HfNi2Si2(100) slab (I4/mmm, no. 139), thickness t = 3.7 Å | DFT (PBEsol) | mean NN distance: 2.313 Å | slab thickness between the outermost nuclei: 2.383 Å | closest atom–atom distance: 2.220 Å
AlInO3 (R3c), (11-20) surface, 7.7 Å film | r2SCAN meta-GGA | VBM depth below vacuum: 6.78 eV
Ag4Ga4S6TeSe (P1) | DFT (PBE) | volumetric mass density: 4.882 g/cm³ | mean NN distance: 2.409 Å | a: 6.792 Å | unit-cell parameter b: 6.905 Å | c-axis lattice parameter: 8.335 Å | average bond length from Se to its 4 closest atoms: 2.575 Å
gamma-TiAl (P4/mmm), (110) surface, 10.0 Å film | DFT (PBE) | E_surf: 1.63 J/m²
Ca3AsPO8 (R3m, no. 160) | r2SCAN meta-GGA (remark: doubtful) | hole effective mass (harmonic mean over directions): 2.319 m₀
Cs2FCl (R-3m), neutral Cs vacancy, under -1.2% of biaxial strain in the (0001) plane (on the ordered crystal's own axes), 28-atom cell | DFT (PBEsol) | total spin magnetic moment of the cell: 1 μ_B | maximum atom-resolved spin moment: 0.121 μ_B
Ge2C3 (R3m, no. 160), 2D slab, 2 ML | DFT-LDA (remark: doubtful) | work function: 4.93 eV
PbGeO4 (Pmn21), neutral Ge vacancy, 24-atom cell, from the pure elements | DFT (PBE) (remark: doubtful: it includes the strain energy of another functional's geometry) | defect formation energy: 9.82 eV
ordered WS1.5Se0.5 (C2/m, no. 12), 2D slab, 2 ML | optB88-vdW | EA: 4.35 eV
W4S5Se3 (P3m1), Cl substituting for S (site 4 of 5), 1 in 15 | PBE+D3(BJ) | a: 3.200 Å | c-axis lattice parameter: 24.78 Å | avg. dopant–NN distance (3 neighbors): 2.539 Å | ΔV/V (per-atom volumes): 0.111 %
Ge2PBr, 2D slab | HSE06@PBE | computed widest DOS gap near the Fermi level EF: 1.567 eV | computed highest occupied to lowest unoccupied eigenvalue gap: 1.567 eV
Sb2Te3 (R-3m), sheet, 2 layers | DFT-LDA | computed VBM–CBM gap: 0.41 eV [experiment: bulk Sb2Te3 (layered quintuple-layer structure, R-3m): band gap 0.2 eV (scanning tunneling spectroscopy)]
ordered Si0.5Ge0.2Sn0.3 (R3m, no. 160), P on the Si site (site 3 of 5), P doping level: 20% | revPBE (remark: doubtful) | near-Fermi-level density of states (DOS, window half-width ≈ 0.4 eV): 0.164 states/eV per atom
ordered Cd0.5Zn0.5S0.5Se0.5 (R3m, no. 160) | DFT-LDA | a: 4.008 Å | c-axis lattice parameter: 19.69 Å
Na2Pt(10-10) slab (P6_3/mmc, no. 194), thickness t = 8.5 Å | DFT (PBEsol) | work function: 2.28 eV
ZnO (F-43m), (110) surface, 11.3 Å film | r2SCAN meta-GGA | EA: 4.63 eV [experiment: ZnO (P63mc): electron affinity 4.35 eV (approximate)]
MgP2TiS6 (C2, no. 5), 2D slab, 1L | PBE+D3(BJ) (remark: not the ground state; doubtful: the smearing may have much effect on the result) | density of states at the Fermi energy: 0.278 states/eV per atom | DOS spin polarization near EF: 44.73 % | maximum atom-resolved spin moment: 1.153 μ_B
potassium, (001)-oriented slab, ca. 8 Å thick, outermost potassium exchanged for cesium | rSCAN (remark: doubtful) | near-Fermi-level density of states (DOS, window half-width ≈ 0.2 eV): 1.109 states/eV per atom
AgAl5 (P2/m), (001) surface, 6.9 Å film | PBE+D3(BJ) | near-Fermi-level density of states (DOS, window half-width ≈ 0.2 eV): 0.501 states/eV per atom
Ni2CuSn(100) slab (Ama2, no. 40), thickness t = 4.3 Å | RPBE (remark: doubtful) | near-Fermi-level density of states (DOS, window half-width ≈ 0.2 eV): 0.675 states/eV per atom
Zn3Pb5O8 (P4mm, no. 99), Ga on the Pb site (site 1 of 5), site fraction 1/10 | PBE+D3(BJ) (remark: doubtful) | total spin magnetic moment of the cell: 0.375 μ_B | maximum atom-resolved spin moment: 0.029 μ_B
BeCd4Se2Te3 (Cm, no. 8) | HSE06@PBE | computed VBM–CBM gap: 1.32 eV
Al2NP (R3m), neutral N vacancy, 28-atom cell | DFT (PBE) (remark: doubtful: the moment doesn't fit the electron count, so bands are partly filled on this k-mesh) | computed highest occupied to lowest unoccupied eigenvalue gap: 0.000 eV
KO4Cl, (001) film, about 7 Å thick, with Se for the outermost O | DFT (PBE) | mean NN distance: 1.822 Å | vertical distance between the top and bottom atoms: 8.322 Å | shortest interatomic distance between a substituted site and the remainder of the film: 2.148 Å
ordered Si0.125Ge0.875 (Cm, no. 8), neutral Ge vacancy (site 6 of 7), supercell of 32 atoms, under germanium-rich conditions | MS2 (remark: doubtful: it includes the strain energy of another functional's geometry) | defect formation energy: 2.80 eV
rhombohedral perovskite lanthanum aluminate(11-20) slab, thickness t = 8.0 Å | PBE0 | VBM depth below vacuum: 7.56 eV
GaAlInP3(11-20) slab (P3m1, no. 156), thickness t = 9.9 Å | r2SCAN+D3(BJ)-ATM | VBM depth below vacuum: 5.61 eV
Ta2Si (I4/mcm), neutral Si vacancy, 24-atom cell | DFT (PBEsol) | average displacement of first-nearest-neighbor atoms away from the defect site: -0.065 Å | largest displacement magnitude among host-lattice atoms: 0.073 Å
palladium(111) slab, thickness t = 6.7 Å | DFT (PBEsol) | work function: 5.37 eV [experiment: work function 5.55 eV ((111) face)]
ordered In0.4Ga0.2Al0.4P (R3m, no. 160), Si on the In site (site 1 of 2), site fraction 1/8 | DFT (PBEsol) | a: 3.967 Å | c-axis lattice parameter: 48.24 Å | avg. dopant–NN distance (4 neighbors): 2.286 Å | ΔV/V (per-atom volumes): -1.682 %
TiGeO4(100) slab (Pmn2_1, no. 31), thickness t = 4.4 Å | HSEsol | computed VBM–CBM gap: 2.50 eV
TiSnSe4(110) slab (Imma, no. 74), thickness t = 8.0 Å | DFT (PBE) | E_surf: 0.18 J/m²